Computed values

With HSE06@PBE, we obtain for MgZn4O5 (P63mc) a computed smallest direct gap of 2.885 eV. Measurements on Mg0.2Zn0.8O (wurtzite, P63mc) find a band gap of 3.58 eV (film, 300 K, UV-Vis transmittance and reflectance).
Calculations on Fe3Co2Mn (P4/mmm, #123) with RPBE yield a net magnetic moment of 2.1 μB/atom.
Calculations on InGaAl2N4 (Pm, #6) (+1.5% shear strain between [001] and [010]) with DFT-PBE yield an energy relative to the unstrained cell of 0.775 meV/atom and a shear stress of 1.365 GPa.
With DFT-PBEsol, we obtain for HfGeTiO6 (Imm2, #44) a formation energy of -2.5 eV/atom.
Calculations on rhombohedral BaTiO3 (R3m, #160) with DFT-HSE06 yield a computed band gap of 3.8 eV. Experiment gives BaTiO3 (tetragonal, P4mm) a band gap of 3.3 eV.
With DFT-PBEsol, we obtain for Co3Ni5B4 (Amm2, #38) (at 8 GPa) a net magnetic moment of 0.1 μB/atom.
Calculations on MnCuHg2 (P4/mmm) with MACE-MPA-0 (machine-learned potential) (remark: without LO-TO splitting) yield a highest zone-center phonon frequency of 158 cm-1.
Calculations on GeHf2N4 (Pm, #6) with DFT-PBEsol (remark: doubtful) yield a hole mass (harmonic mean over directions) of 2.173 m_e.
With DFT-PBE, we obtain for HfSiC2 (P3m1) a mean electron effective mass of 0.59 m_e.
Calculations on smithsonite (ZnCO3) (R-3c, #167) (+1% biaxial strain in the (0001) plane) with MACE-MPA-0 (machine-learned potential) yield a volume of 10 Å³/atom. Experimentally, unstrained ZnCO3 (R-3c) has a volume of 9.39 Å³/atom (diffraction).
Calculations on ordered Si0.5Ge0.125Sn0.375 (Cm, #8) (+2% uniaxial strain along [100]) with vdW-DF-cx yield a density of states within about 0.2 eV of the Fermi level of 0.032 states/eV per atom.
Calculations on PtNi3Si4 (Pm, #6) with DFT (LDA) (remark: doubtful: it includes the strain energy of another functional's geometry) yield a formation energy of -0.6 eV/atom.
Calculations on HfTa2WC4 (R3m, #160) with MACE-MPA-0 (machine-learned potential) yield a formation energy of -0.6 eV/atom.
Calculations on NiCuAl2 (P2/m, #10) (+1% biaxial strain in the (001) plane, other dimensions held) with DFT-r2SCAN yield a density of states within about 0.2 eV of the Fermi level of 0.346 states/eV per atom and a mean Fermi velocity of 7.018 10⁵ m/s.
With PBE+SOC, we obtain for cubic CsSnCl3 a volume of 36 Å³/atom. Experiment gives it a volume of 33.35 Å³/atom (diffraction).
With MACE-MPA-0 (machine-learned potential), we obtain for GeTeO4 (Cmmm, #65) a shear modulus (Hill average) of 60.08 GPa, a Young's modulus (Hill average) of 160.6 GPa, a Poisson's ratio (Hill average) of 0.337, a longitudinal speed of sound in a polycrystal of 6.392 km/s, a transverse speed of sound in a polycrystal of 3.174 km/s and an elastic Debye temperature of 459.9 K.
With DFT-PBEsol, we obtain for InAl2N3 (Cc, #9) (-0.75% biaxial strain in the (001) plane) a volume of 12 Å³/atom.
Calculations on CsSrCl3 (Cm, #8) (-0.75% uniaxial strain along [100]) with optB88-vdW (remark: doubtful) yield a hole mass (harmonic mean over directions) of 2.109 m_e, an energy relative to the unstrained cell of 0.148 meV/atom and a uniaxial stress, positive in tension of -0.179 GPa.
With GW (G₀W₀@PBE), we obtain for alpha-GeTe (R3m, #160) (+3% biaxial strain in the (0001) plane, other dimensions held) a computed smallest direct gap of 0.765 eV.
With PBE+U, we obtain for Ba3VRu2O9 (P6_3/mmc, #194) a net magnetic moment of 0.0 μB/atom.
With optB86b-vdW, we obtain for SnPbGe2 (P-4m2, #115) (-1% biaxial strain in the (110) plane) an energy relative to the unstrained cell of 1.129 meV/atom and a mean in-plane stress, positive in tension of -0.606 GPa.
With DFT-r2SCAN, we obtain for ZrTaC2 (P4/mmm) a density of states within about 0.2 eV of the Fermi level of 0.269 states/eV per atom and a mean Fermi velocity of 7.949 10⁵ m/s.
Calculations on rhombohedral GeSe (+1% biaxial strain in the (0001) plane) with PET-MAD-S 1.6 (machine-learned potential) (remark: doubtful: it relaxed to a cell whose proportions differ from the given one's by over 8%) yield an energy relative to the unstrained cell of 1.135 meV/atom and a mean in-plane stress, positive in tension of 0.688 GPa.
Calculations on ordered Sn0.5Ge0.5 (R3m, #160) (+0.5% biaxial strain in the (0001) plane) with DFT-PBEsol yield a strain normal to the (0001) plane of -0.314 %.